DFT results

When tetragonal C4 Hf2 Nb1 Ta1 (P4/mmm, No. 123) is calculated with MACE-MPA-0 (machine-learned potential), the C44 is 188.7 GPa, the Voigt-Reuss-Hill Poisson ratio ν_VRH is 0.223, the polycrystalline longitudinal sound velocity is 7.099 km/s, the S-wave velocity of the polycrystalline material is 4.239 km/s and the ΘD (elastic) is 611.9 K.
We ran LDA on rock-salt LaP (Fm-3m) (at 8 GPa) and found that its C44 is 28.47 GPa, its Voigt-Reuss-Hill Poisson ratio ν_VRH is 0.299, its polycrystalline longitudinal sound velocity is 5.556 km/s, its S-wave velocity of the polycrystalline material is 2.973 km/s and its ΘD (elastic) is 342.2 K.
We ran PET-OMAD-S (machine-learned potential) on tetragonal La1 P2 Ru2 (I4/mmm, No. 139) and found that its C44 is 45.35 GPa, its Voigt-Reuss-Hill Poisson ratio ν_VRH is 0.253, its polycrystalline longitudinal sound velocity is 4.998 km/s, its S-wave velocity of the polycrystalline material is 2.873 km/s and its ΘD (elastic) is 368.9 K.
When delta′-NbN (P63/mmc) is calculated with PET-MAD-S 1.6 (machine-learned potential), the C44 is 172.2 GPa, the Voigt-Reuss-Hill Poisson ratio ν_VRH is 0.198, the polycrystalline longitudinal sound velocity is 7.603 km/s, the S-wave velocity of the polycrystalline material is 4.665 km/s and the ΘD (elastic) is 695.2 K. When NbN (hexagonal epsilon-NbN, P63/mmc) is measured, the Poisson's ratio is 0.272 (ceramic, 300 K, ultrasonic interferometry), the longitudinal speed of sound is 8.77 km/s (ceramic, 300 K, ultrasonic interferometry), the transverse speed of sound is 4.91 km/s (ceramic, 300 K, ultrasonic interferometry) and the Debye temperature is 738 K (ceramic, 300 K, from elastic constants, ultrasonic interferometry).
We ran PBEsol on zinc-blende BAs and found that its C44 is 150.0 GPa, its Voigt-Reuss-Hill Poisson ratio ν_VRH is 0.146, its Vickers hardness (empirical model) is 19.49 GPa, its polycrystalline longitudinal sound velocity is 7.700 km/s, its S-wave velocity of the polycrystalline material is 4.957 km/s and its ΘD (elastic) is 679.6 K. When it is measured, the C44 is 149 GPa (zinc blende, single crystal, 300 K, picosecond ultrasonics with literature bulk modulus), the Poisson's ratio is 0.22 (cubic), the Knoop hardness is 19 GPa and the Debye temperature is 800 K (zincblende).
When NiAs-type NiS is calculated with MACE-MPA-0 (machine-learned potential), the C44 is 19.72 GPa, the Voigt-Reuss-Hill Poisson ratio ν_VRH is 0.401, the polycrystalline longitudinal sound velocity is 5.556 km/s, the S-wave velocity of the polycrystalline material is 2.256 km/s and the ΘD (elastic) is 319.7 K. As measured, NiS (P63/mmc) has a Debye temperature of 373 K (calorimetric, low-temperature heat capacity).
When Cu3Au-type ZrIr3 is calculated with PBEsol, the C44 is 220.9 GPa, the Voigt-Reuss-Hill Poisson ratio ν_VRH is 0.264, the polycrystalline longitudinal sound velocity is 5.364 km/s, the S-wave velocity of the polycrystalline material is 3.036 km/s and the ΘD (elastic) is 405.4 K.
We ran PBEsol on B2 MgLa (Pm-3m) and found that its C44 is 38.65 GPa, its ħω_p (directional average) is 3.810 eV, its direction-averaged ρλ is 14.47 10⁻¹⁶ Ω m² and its Voigt-Reuss-Hill Poisson ratio ν_VRH is 0.261.
We ran SevenNet-0 (machine-learned potential) on tetragonal N3 Ti1 V1 Zr1 (I4mm, No. 107) and found that its C44 is 66.03 GPa, its Voigt-Reuss-Hill Poisson ratio ν_VRH is 0.333, its polycrystalline longitudinal sound velocity is 7.817 km/s, its S-wave velocity of the polycrystalline material is 3.910 km/s and its ΘD (elastic) is 598.4 K.
When 2H delafossite AgCoO2 is calculated with PET-OMAD-S (machine-learned potential), the C44 is 28.29 GPa and the Voigt-Reuss-Hill Poisson ratio ν_VRH is 0.340.
When cubic Ru1 Si1 V1 (F-43m, No. 216) is calculated with LDA, the C44 is 48.23 GPa, the Voigt-Reuss-Hill Poisson ratio ν_VRH is 0.409, the polycrystalline longitudinal sound velocity is 6.228 km/s, the S-wave velocity of the polycrystalline material is 2.438 km/s and the ΘD (elastic) is 335.4 K.
We ran MACE-MPA-0 (machine-learned potential) on trigonal Nb1 Si1 Zr1 (P3m1, No. 156) and found that its C44 is 41.18 GPa, its Voigt-Reuss-Hill Poisson ratio ν_VRH is 0.414, its polycrystalline longitudinal sound velocity is 4.539 km/s, its S-wave velocity of the polycrystalline material is 1.742 km/s and its ΘD (elastic) is 218.7 K.
We ran MACE-MPA-0 (machine-learned potential) on tetragonal Hf1 Mo1 Si4 (P4/mmm, No. 123) and found that its C44 is 122.9 GPa, its Voigt-Reuss-Hill Poisson ratio ν_VRH is 0.210, its polycrystalline longitudinal sound velocity is 6.854 km/s, its S-wave velocity of the polycrystalline material is 4.151 km/s and its ΘD (elastic) is 562.0 K.
We ran PBEsol on scheelite-type BaMoO4 (I41/a, No. 88) and found that its C44 is 27.90 GPa, its Voigt-Reuss-Hill Poisson ratio ν_VRH is 0.325, its polycrystalline longitudinal sound velocity is 4.389 km/s, its S-wave velocity of the polycrystalline material is 2.237 km/s and its ΘD (elastic) is 294.1 K. As measured, BaMoO4 (I41/a) has a Debye temperature of 295 K (calorimetric, relaxation calorimetry at very low temperatures).
When Li (Im-3m) is calculated with AM05, the C44 is 10.83 GPa, the ħω_p (directional average) is 6.671 eV, the direction-averaged ρλ is 9.499 10⁻¹⁶ Ω m² and the Voigt-Reuss-Hill Poisson ratio ν_VRH is 0.358. Experiment gives it a C44 of 9.6 GPa (single crystal), a plasma energy of 6.4 eV (Drude fit to optical data) and a Poisson's ratio of 0.346 (Voigt-Reuss-Hill average of measured elastic constants).
When hcp Re (P63/mmc, No. 194) is calculated with PET-OMAD-S (machine-learned potential), the C44 is 132.5 GPa, the Voigt-Reuss-Hill Poisson ratio ν_VRH is 0.325, the polycrystalline longitudinal sound velocity is 4.881 km/s, the S-wave velocity of the polycrystalline material is 2.485 km/s and the ΘD (elastic) is 339.5 K. In the lab, it shows a C44 of 162.5 GPa (single crystal, 298 K), a Poisson's ratio of 0.3, a longitudinal speed of sound of 5360 m/s (hcp, 293 K), a transverse speed of sound of 2930 m/s (hcp) and a Debye temperature of 430 K (low-temperature value).